* monoclinic C7H8N4Te in P21, #4: DFT-LDA (remark: doubtful) hole eff. mass (directional harmonic avg.) 5.043 m0
* cubic AlSn2TaO6 in Fm-3m, #225, in the ScSn2TaO6 lattice: HSE06+BSE reflectance R at λ = 589 nm 23.17 %, index of refraction n for 589 nm light 2.856
* orthorhombic CoPd2 in Immm, #71, udud magnetic order: DFT-LDA density of states within about 0.4 eV of the Fermi energy 1.386 states/eV per atom, largest single-site spin moment (m_max) 2.000 μ_B
* tetragonal HfZrTaO6 in I4mm, #107: MACE-MPA-0 (machine-learned potential) (remark: without LO-TO splitting) highest phonon wavenumber at q = 0 (without LO–TO splitting) 617 cm⁻¹
* ZrMn2Zn3 in P4/mmm, -2% biaxial strain in the (001) plane: r2SCAN meta-GGA average volume per atom 15 Å^3/atom
* orthorhombic ordered Hg0.5Mg0.25Zn0.25Se in Ama2, #40: HSE06 hybrid DFT average volume per atom 27 Å^3/atom
* rock-salt HfN: r2SCAN+SOC average volume per atom 11 Å^3/atom; vs experimental value: volume 11.53 Å³/atom (diffraction)
* tetragonal perovskite SrSnO3, biaxial ε∥ = +3%, (001) plane: r2SCAN+D3(BJ) average electron effective mass 0.28 m0
* Cd5MgS5Se in Cm: r2SCAN meta-GGA average electron effective mass 0.17 m0
* NaP3O4Br2 in Amm2: HSE06 hybrid DFT calculated band-gap energy 1.4 eV
* Ag2CuAu9 in C2/m: PBEsol+SOC density of states within about 0.4 eV of the Fermi energy 0.283 states/eV per atom
* rhombohedral ordered Mg0.6Hg0.2Zn0.2S in R3m, #160, biaxial ε∥ = +0.5%, (11-20) plane: r2SCAN meta-GGA elastic strain energy 0.333 meV per atom, mean biaxial stress (tension positive) 0.510 GPa
* NpTeO5, sheet: r2SCAN meta-GGA ionization potential 6.6 eV
* Li2Ga2O3Te in C2: DFT (PBEsol) enthalpy of formation -1.6 eV per atom
* rock-salt SrO in Fm-3m: optB88-vdW B0 98 GPa; vs experimental value: bulk modulus 86.7 GPa (rocksalt)
* tetragonal Cs2AgCuBr6 in I4/mmm, #139, biaxial ε∥ = +3%, (001) plane: MN12-SX calculated Eg (direct) 0.672 eV